Calculated properties

r2SCAN gives an isolated sheet of bismuthyl bromide (BiOBr) a conduction band minimum below the vacuum level of 4.60 eV.
r2SCAN gives calcium iron rhenium oxide (Ca4Fe6ReO16) (Fmm2) a largest on-site spin moment of 3.980 μ_B.
PBEsol gives coesite (SiO2) (C2/c) (-3% biaxial strain in the (001) plane) a maximum first-shell bond length around oxygen of 1.625 Å and a perpendicular strain ε⊥ along the (001) normal of 1.704 %.
r2SCAN+rVV10 predicts that ordered W0.25Mo0.75O3 (Pm) (remark: doubtful: it includes the strain energy of another functional's geometry) has an E_form of -2.15 eV per atom.
GLLB-SC gives ordered Ba0.5Sr0.5TiO3 (I4mm) an electron band mass of 0.79 m_e.
PBEsol gives rhombohedral antimony (R-3m) (-2% uniaxial strain along [11-20]) a ⟨ε⊥⟩ of 0.721 %.
HSE06@PBE predicts that cadmium zinc oxide (CdZn2O3) (Cm) (+1.5% uniaxial strain along [100]) has a calculated lowest direct band-gap energy E_dir of 1.738 eV.
WC gives yttrium thallium zinc phosphide (Y3TlZnP4) (P-43m) (+1.6% biaxial strain in the (001) plane) a calculated lowest direct band-gap energy E_dir of 1.663 eV.
vdW-DF-C09 predicts that B3GaN3P (Cm) (remark: doubtful) has a harmonic mean of the directional hole effective masses of 0.707 m_e.
MACE-MPA-0 (machine-learned potential) predicts that CoNi3Si8 (C2/m) (+1.5% biaxial strain in the (010) plane) has a V/N of 13.5 A^3/atom.
PBE gives rutile-type zirconium oxide (+1.2% biaxial strain in the (100) plane) a V/N of 13.2 A^3/atom. As measured, unstrained ZrO2 (P21/c) has a volume of 11.73 Å³/atom (298 K, diffraction).
GFN1-xTB (tight binding) gives ordered Ga0.75Al0.25N (Cm) (-1.2% uniaxial strain along [001]) an elastic strain energy of 0.831 meV atom⁻¹ and a σ (uniaxial, tension positive) of -1.726 GPa.
PET-OMat-S (machine-learned potential) gives intermetallic PdPt4Ni3 (P4mm) (remark: without LO-TO splitting) a highest-frequency Γ mode without LO–TO splitting of 239 cm⁻¹.
rVV10 gives STeTi (P-6m2) a near-Fermi-level density of states (DOS, window half-width ≈ 0.2 eV) of 0.757 states/eV per atom, a spin polarization around the Fermi energy of 23.13 % and a largest on-site spin moment of 0.130 μ_B.
PET-OMat-S (machine-learned potential) gives B2 ruthenium aluminide (Pm-3m) a longitudinal acoustic velocity (polycrystalline average) of 6.418 km s⁻¹, a transverse wave speed cT in a polycrystalline solid of 3.498 km s⁻¹ and a ΘD (elastic) of 487.0 K.
MACE-MPA-0 (machine-learned potential) predicts that LaInSeTe (R3m) (remark: without LO-TO splitting) has a highest-frequency Γ mode without LO–TO splitting of 141 cm⁻¹.
PBEsol predicts that tungsten molybdenum silicide (W2MoSi6) (C2/m) (+1% biaxial strain in the (001) plane, other dimensions held) has an elastic strain energy of 4.604 meV atom⁻¹ and an average of the two in-plane principal stresses (tension taken as positive) of 5.510 GPa.
r2SCAN gives LaLi (Pm-3m) a calculated electronic band gap of 0.00 eV.
PBE predicts that ordered Ge0.25Si0.75 (P2/m) (-1% uniaxial strain along [100]) (remark: doubtful: the gap is so narrow that the bands may be inverted) has an electron band mass of 0.27 m_e.
r2SCAN gives 3R-MoSSe (R3m) (-2% uniaxial strain along [11-20]) (remark: doubtful) an electron band mass of 0.56 m_e.
PBEsol predicts that a sheet of WVSe4 has a near-Fermi-level density of states (DOS, window half-width ≈ 0.2 eV) of 0.482 states/eV per atom, a spin polarization around the Fermi energy of -13.20 % and a largest on-site spin moment of 0.602 μ_B.
PBE predicts that ordered Hf0.75Ti0.25O2 (Immm) (+2.25% biaxial strain in the (001) plane, other dimensions held) has a harmonic mean of the directional hole effective masses of 2.011 m_e.
r2SCAN predicts that lead tin selenide (PbSnSe2) (Pmm2) (on the lattice of PbSnS2) (remark: without LO-TO splitting) has a highest-frequency Γ mode without LO–TO splitting of 126 cm⁻¹.
PET-OMAD-S+D3(BJ) (machine-learned potential) gives WMoSe4 (P-6m2) (+2.25% biaxial strain in the (0001) plane) (remark: without LO-TO splitting) a highest-frequency Γ mode without LO–TO splitting of 348 cm⁻¹.
GLLB-SC predicts that Al2AsP (P-4m2) has a calculated electronic band gap of 2.19 eV.
PET-OMat-S (machine-learned potential) predicts that ordered BeSe0.75S0.25 (P-43m) (-2% biaxial strain in the (111) plane) (remark: without LO-TO splitting) has a highest-frequency Γ mode without LO–TO splitting of 632 cm⁻¹.
PBEsol predicts that natroxalate (CNaO2) (-1% uniaxial strain along [010]) has a static dielectric constant κ of 5.7.
r2SCAN gives an isolated sheet of arsenic(III) selenide (As2Se3) (+0.8% biaxial strain in its plane) (remark: doubtful: it relaxed to a cell whose proportions differ from the given one's by over 8%) an elastic strain energy of 0.585 meV atom⁻¹ and an average in-plane stress σ2D (+ tensile, − compressive) of 0.240 N/m.
PBEsol gives Sc2AlBi3 (P-6m2) a near-Fermi-level density of states (DOS, window half-width ≈ 0.2 eV) of 0.358 states/eV per atom.
LDA gives tin aluminum tantalum oxide (Sn2AlTaO6) (P4/mmm) an E_form of -2.51 eV per atom.
r2SCAN gives intermetallic Al2Cu (P-3m1) (-2% biaxial strain in the (0001) plane) (remark: without LO-TO splitting) a highest-frequency Γ mode without LO–TO splitting of 359 cm⁻¹.
PBE predicts that barium vanadium oxide (Ba3VO5) (I4/mcm) has a mass density of 5.579 g/cm3, an average nearest-neighbor distance ⟨dNN⟩ of 2.221 Å, a cell parameter a of 7.370 Å, a c-axis length of 11.90 Å and a mean V-site bond distance (CN = 4) of 1.794 Å.